Calculated properties

MACE-MPA-0+D3(BJ) (machine-learned potential) predicts that monoclinic Mg2SnSiN4 [C2] (at p = 12 GPa) has an average volume per atom of 11.4 Å³/atom.
MACE-MPA-0 (machine-learned potential) predicts that rhombohedral IrCo3Si4 [R3] (under biaxial strain of -3% in the (0001) plane) has an average volume per atom of 11.1 Å³/atom.
DFT-PBEsol gives HfTa2C3 [P-3m1] (-1% uniaxial strain along [1-100]) an average volume per atom of 11.3 Å³/atom.
MACE-MPA-0 (machine-learned potential) predicts that GeS [R3m] (+1% uniaxial strain along [0001]) has an average volume per atom of 21.1 Å³/atom. In the lab, unstrained GeS (Pnma) shows a volume of 20.54 Å³/atom (diffraction).
DFT (LDA) gives cubic Ba2ZrTiO6 [Fm-3m] (uniaxial strain ε = -1.5% along [110]) an average volume per atom of 13.1 Å³/atom.
PET-OMAD-S (machine-learned potential) gives ZrS2 [P42/nmc] an average volume per atom of 20.1 Å³/atom.
PET-OMat-S+D3(BJ) (machine-learned potential) predicts that WMoSe4 [P-6m2] (+0.75% biaxial strain in the (0001) plane) has an average volume per atom of 20.1 Å³/atom.
LAK predicts that rhombohedral KBe2BO3F2 [R32] (at p = 5 GPa) has an average volume per atom of 9.8 Å³/atom. In experiments on KBe2BO3F2 (R-3c) at ambient pressure, the volume is 11.75 Å³/atom (291 K, diffraction).
DFT-PBE predicts that orthorhombic AgCuIn2Se4 [Aem2] has an average volume per atom of 27.3 Å³/atom.
DFT-PBEsol predicts that rhombohedral Y2PbSnO6 [R-3] has an average volume per atom of 15.3 Å³/atom.
DFT-PBE predicts that MnCo2Ge [Fm-3m] has an average volume per atom of 11.8 Å³/atom.
PET-OMAD-S (machine-learned potential) gives tetragonal aluminium phosphate [I-4] an average volume per atom of 15.8 Å³/atom. In experiments on AlPO4 (P3221), the volume is 12.88 Å³/atom (298 K, diffraction).
EAM (force field) predicts that rhombohedral CoNi3 [R-3m] has an average volume per atom of 11.1 Å³/atom.
DFT-PBE predicts that orthorhombic WCoPtNi [Pmmm] has an average volume per atom of 13.1 Å³/atom.
DFT (LDA) gives tetragonal Ge3Si [P-4m2] an average volume per atom of 21.6 Å³/atom.
DFT-PBE gives LiI [Fm-3m] an average volume per atom of 27.2 Å³/atom. In experiments on it, the volume is 27.00 Å³/atom (diffraction).